Computed values

| Compound | Symmetry | Case | Functional | Remark | Result | measured |
|---|---|---|---|---|---|---|
| CrSi<sub>2</sub> | P6<sub>4</sub>22 | (0001) face, 8.5 Å thick | r2SCAN | doubtful | WF 4.22 eV | CrSi2 (P6222): work function 3.9 eV (approximate mid-value of reported values) |
| matlockite-type SrFCl | P4/nmm | Te substituting for Cl, 1 in 8 | LDA | - | total spin magnetic moment of the cell 1 μB; largest single-site spin moment (m<sub>max</sub>) 0.494 μB | - |
| CoFe | P-6m2 | - | SevenNet-l3i5 (machine-learned potential) | - | atomic volume 11.0 Å³/atom | CoFe (Pm-3m): volume 11.66 Å³/atom (diffraction) |
| LiS | P6<sub>3</sub>/mmc | - | PET-OMat-S (machine-learned potential) | - | ΔE<sub>f</sub> -0.95 eV/atom | - |